Simulation summary

orthorhombic Ba4P2O (space group Cmce); r2SCAN+rVV10; E_form: -1.72 eV per atom
orthorhombic BiSn2Se2I3 (space group Cmc2_1); HSE06 with spin-orbit coupling; theoretical energy gap: 1.20 eV
rhombohedral RuOsIr2 intermetallic (space group R-3); DFT-r2SCAN; E_form: 0.01 eV per atom
Cs2Mg3S4 (space group C222); DFT-HSE06; net magnetization: 0.00 μB per atom
monoclinic nickel manganese tin sulfide NiMnSnS4 (space group P2/m); DFT-r2SCAN (remark: the magnetic order is undecided); largest site-resolved magnetic moment: 4.26 Bohr magnetons; volume magnetization μ_0M: 0.27 T
MgZrSe2 (space group P63/mmc); DFT-r2SCAN; B_0: 90 GPa
monoclinic rubidium silver tantalum selenide Rb2AgTaSe4 (space group C2); DFT-r2SCAN; volume per atom: 33.8 Å³/atom
monoclinic lithium thallium oxide Li3TlO2 (space group P2_1/m); r2SCANh; theoretical energy gap: 1.69 eV
c-Na3PSe4; r2SCAN+rVV10; E_form: -0.90 eV per atom
tetragonal barium mercury hafnium oxide Ba3HgHf4O12 (space group I4/mmm); DFT-HSE06; theoretical energy gap: 3.45 eV
K2YScSe4 (space group R-3m); r2SCAN+rVV10; volume per atom: 27.1 Å³/atom
hexagonal lithium osmium boride Li2Os2B (space group P6_3/mmc); DFT-r2SCAN; E_form: 0.13 eV per atom
orthorhombic ordered Mg0.5Cd0.5Se (space group Pmc2_1); r2SCAN+rVV10; volume per atom: 27.2 Å³/atom
monoclinic cesium copper cobalt oxide Cs3CuCoO5 (space group C2/m); DFT-PBEsol; crystallographic density D_x: 4.37 g/cc
monoclinic barium strontium titanium oxide BaSrTiO4 (space group C2/m); DD-r2SCANH with spin-orbit coupling; DD-r²SCANH direct–fundamental gap difference E_g,dir − E_g: 0.31 eV
orthorhombic ytterbium osmium boride YbOsB2 (space group Pnma); DFT-r2SCAN; E_form: -0.56 eV per atom
Ba4Fe4O9 (space group P2/m); r2SCAN+U; crystallographic density D_x: 5.75 g/cc
tetragonal sodium lanthanum sulfide NaLaS4 (space group P4/nbm), element: Na; PBEsol, harmonic; DFT-PBEsol per-axis ⟨u²⟩^(1/2) of Na at T = 298 K: 0.167 Å
Li4MnF8 (space group P2); r2SCAN+U (remark: the magnetic order is undecided); largest site-resolved magnetic moment: 2.50 Bohr magnetons; volume magnetization μ_0M: 0.25 T; energy change from FM to the most stable non-FM ordering: 0.0 meV per magnetic atom
tetragonal europium ruthenium silicide EuRu2Si2 (space group I4/mmm); DFT-PBE; net magnetization: 1.38 μB per atom
Cs2CuO2 (space group Ibam); DFT-r2SCAN; largest site-resolved magnetic moment: 0.58 Bohr magnetons; volume magnetization μ_0M: 0.00 T; energy change from FM to the most stable non-FM ordering: -6 meV per magnetic atom
monoclinic silver lead mercury oxide Ag4PbHgO4 (space group C2); r2SCAN+rVV10; B_0: 53 GPa
tetragonal CsHgPO4 (space group I-4); DFT-PBE; E_form: -1.66 eV per atom
monoclinic AgAsP2S6 (space group P2_1); DFT-r2SCAN; volume per atom: 23.0 Å³/atom
cubic calcium germanide Ca8Ge (space group Fm-3m); DFT-PBE; net magnetization: 0.00 μB per atom
hexagonal zirconium antimonide Zr5Sb3 (space group P6_3/mcm); DFT-PBE; crystallographic density D_x: 7.53 g/cc; energy relative to competing phases: 9 meV atom⁻¹; atomisation energy per atom: 5.56 eV per atom; total density of states (TDOS) at E_F: 1.27 per eV per atom
hexagonal LaFeNi4 intermetallic (space group P6/mmm); DFT-r2SCAN; net magnetization: 0.70 μB per atom
KCuO (space group I4/mmm); DFT-PBE; net magnetization: 0.00 μB per atom
orthorhombic barium cerium vanadium nitride BaCe2VN5 (space group Immm); DFT-r2SCAN; E_form: -1.35 eV per atom
hollandite TiO2; r2SCANh; theoretical smallest direct gap: 3.97 eV; crystallographic density D_x: 3.48 g/cc; energy relative to competing phases: 68 meV atom⁻¹ [experiment: density = 3.46 g/cm³ (hollandite TiO2(H)); TiO2 (anatase, I41/amd): smallest direct gap = 3.98 eV (experiment quoted from earlier work)]
Ba2Ag3O4Br2 (space group I4/mmm); DFT-r2SCAN; net magnetization: 0.00 μB per atom
CaCu2O3 (space group Pmmn); DFT-r2SCAN; E_form: -1.57 eV per atom